Simulation summary

compound  space group  system  theory  remark  result  observed
tetragonal SiS2  I-42d  +2.25% uniaxial strain along [110]  r²SCAN  -  computed min. direct gap 3.771 eV  -
monoclinic HgMoO₄  C2/c, #15  -  PET-OMat-S (machine-learned potential)  -  mean atomic volume 15 Å³ per atom  volume 13.58 Å³/atom (diffraction)
tetragonal Ga₂InNaS₄  I4/m, #87  -  r²SCAN  -  heat of formation -0.8 eV per atom  -
orthorhombic BaCdO₂  Pnma, #62  lattice parameters set to SrCdO₂ values  HSE  -  computed E_gap 2.5 eV  -
PrIrSi  P4/nmm  -  PET-OMat-S (machine-learned potential)  without LO-TO splitting  maximum zone-center phonon frequency (no LO-TO splitting) 345 cm-1  -
MgO  -  applied [001]–[110] shear of +1.5%  LDA  -  static dielectric constant 9  unstrained MgO (Fm-3m): static permittivity 10 (298 K)
rhombohedral N₂TiY  R3̄m, #166  -  HSE  -  stiffness matrix element C13 130.0 GPa; stiffness matrix element C33 481.1 GPa; stiffness matrix element C44 177.6 GPa; ν (Hill average) 0.213; speed of sound (longitudinal, polycrystalline) 8.700 km s⁻¹; aggregate shear-wave velocity V_S 5.253 km s⁻¹  -
tetragonal Pd₂Ta  I4/mmm, #139  -  GGA-PBEsol  -  mean atomic volume 16 Å³ per atom  Pd2Ta (Immm): volume 15.36 Å³/atom (diffraction)
cubic BaNiO₆RhSr  F4̄3m, #216  -  GGA-PBEsol  -  density of states within about 0.2 eV of the Fermi energy 0.579 states/eV per atom; DOS spin polarization near E_F -44.28 %; polycrystalline shear modulus in the Voigt-Reuss-Hill approximation 64.07 GPa; aggregate Young's modulus Y (VRH) 167.0 GPa; stiffness matrix element C11 197.2 GPa; stiffness matrix element C12 113.9 GPa  -
rhombohedral BaCu₂Mg  R3̄m, #166  -  MACE-MPA-0 (machine-learned potential)  -  heat of formation -0.1 eV per atom  -
Ta2MoN3  R32  -  PET-MAD-S 1.6 (machine-learned potential)  -  mean atomic volume 11 Å³ per atom  -
B19 IrW  -  (100) biaxial strain, ε = -1.5%  SCAN  -  mean atomic volume 14 Å³ per atom  unstrained IrW (Pmma): volume 14.78 Å³/atom (diffraction)
rhombohedral MgS₄Tl₂  R3̄m, #166  -  rVV10  -  bulk elastic modulus 37 GPa  -
rhombohedral PbSSeSr  R3m, #160  -  PET-OMAD-S (machine-learned potential)  -  stiffness matrix element C44 39.51 GPa; ν (Hill average) 0.272; speed of sound (longitudinal, polycrystalline) 3.723 km s⁻¹; aggregate shear-wave velocity V_S 2.084 km s⁻¹; Debye temperature from elastic constants 227.9 K  -
orthorhombic F₂HNa₃  Immm, #71  +1.6% strain applied along the [001] axis  GGA-PBEsol  -  mean atomic volume 13 Å³ per atom  -
monoclinic ClF₂K  C2/m, #12  -  GGA-PBEsol  doubtful  direction-averaged hole mass m_h (harmonic mean) 3.367 m0  -
orthorhombic CTa₂  Pnnm, #58  -  LDA+SOC  -  density of states within about 0.2 eV of the Fermi energy 0.280 states/eV per atom  -
orthorhombic MnPd₅  Cmmm, #65  -  r²SCAN  -  mean atomic volume 15 Å³ per atom  -
monoclinic Li₂O₄RhTl  P2/m, #10  -  r²SCAN+D3(BJ)-ATM  -  direction-averaged hole mass m_h (harmonic mean) 1.381 m0  -
rhombohedral FeInRh₂  R3̄m, #166  -  PBEsol+SOC  not the ground state  density of states within about 0.4 eV of the Fermi energy 0.956 states/eV per atom; maximum local spin moment 3.250 μ_B; magnitude of the largest atomic orbital magnetic moment 0.085 μ_B  -
trigonal Be₃Cd₃S₂Se₄  P3m1, #156  -  r²SCAN+D3(BJ)-ATM  -  direction-averaged hole mass m_h (harmonic mean) 0.522 m0  -
hexagonal In₂IrMg₄Ni  P6̄m2, #187  -  LDA  -  computed E_gap 0.0 eV  -
orthorhombic V₃Zn  Cmmm, #65  -  GGA-PBEsol  -  wavenumber of the lowest-lying optical phonon at the Brillouin zone centre (negative if imaginary) 88.32 cm-1; electron-phonon coupling constant λ 0.583; electronic MFP λ_e (T = 300 K) 3.558 nm  -
cubic F₂Sr  -  -  GGA-PBEsol  -  mean atomic volume 16 Å³ per atom  volume 16.26 Å³/atom (diffraction)